At the DFT-LDA level, CdMnSe2 in Pm (+3% biaxial strain in the (100) plane) shows a volume of 25.8 Å³ per atom.
At the PBE+D3 level, CsGeI3 in R3m shows a volume of 43.4 Å³ per atom. When CsGeI3 (R3m) is measured, the volume is 42.79 Å³/atom (293 K, diffraction).
According to PET-OMat-S (machine-learned potential), SnFe4Zr2C in P4/mmm, tetragonal has a volume of 13.4 Å³ per atom.
At the SevenNet-0 (machine-learned potential) level, NbHfO4 in I41/a, tetragonal shows a volume of 11.3 Å³ per atom.
At the Tersoff (force field) level, SiGe in P-6m2, hexagonal (uniaxial strain ε = -1% along [11-20]) shows a volume of 21.2 Å³ per atom.
According to GGA-PBE, V3Nb3As2 in R32, rhombohedral has a volume of 15.2 Å³ per atom.
At the PET-OMat-S+D3(BJ) (machine-learned potential) level, Al2Tl2SSe3 in P3m1, trigonal (uniaxial strain ε = -0.8% along [1-100]) shows a volume of 26.0 Å³ per atom.
According to Stillinger-Weber (force field), 10H-ZnS in P63mc, hexagonal ((10-10) biaxial strain, ε = -3%) has a volume of 19.3 Å³ per atom. Measurements on unstrained ZnS (10-layer polytype, P63mc) find a volume of 19.76 Å³/atom (diffraction).